| crystal | symmetry | observed | functional | bulk modulus [GPa] |
|---|---|---|---|---|
| monoclinic PbGe$_2$SiO$_8$ | No. 3 | - | SevenNet-l3i5 (machine-learned potential) | 168 |
| In2GaBi3 | P3m1 | - | PET-OMAD-S (machine-learned potential) | 36 |
| tetragonal Sr$_2$H$_2$ClBr | No. 99 | - | PBEsol | 41 |
| rhombohedral Al$_4$C$_2$Si | No. 160 | - | PET-MAD-S 1.6 (machine-learned potential) | 103 |
| cubic Pt | No. 225 | bulk modulus = 288.4 GPa (extrapolated to 0 K) | TPSS | 272 |
| cubic WO$_3$ | - | WO3 (P21/c): bulk modulus = 27 GPa | PBEsol | 250 |
| monoclinic ordered PtNiGe$_{0.75}$Si$_{1.25}$ | No. 6 | - | MACE-MPA-0 (machine-learned potential) | 154 |
| cubic ordered ScSe$_{0.75}$S$_{0.25}$ | No. 221 | - | PBE | 86 |
| orthorhombic InAgCs$_2$Br$_3$Cl$_3$ | No. 63 | - | PET-OMAD-S (machine-learned potential) | 27 |
| hexagonal ordered Ta$_{0.4}$Nb$_{0.6}$N | No. 187 | - | SevenNet-l3i5 (machine-learned potential) | 337 |
| tetragonal TaCaB$_4$C$_4$ | No. 83 | - | MACE-MPA-0 (machine-learned potential) | 206 |
| trigonal Sn$_3$STe$_2$ | No. 164 | - | PBE | 44 |
| tetragonal Al$_2$NiRu | No. 123 | - | PBE | 177 |
| In3GaS6 | R3 | - | PBE | 73 |
| hcp Pd | P63/mmc | Pd (fcc, Fm-3m): bulk modulus = 189 GPa (293 K, adiabatic) | EAM (force field) | 195 |
| cubic perovskite BaMoO3 | Pm-3m | - | r²SCAN | 194 |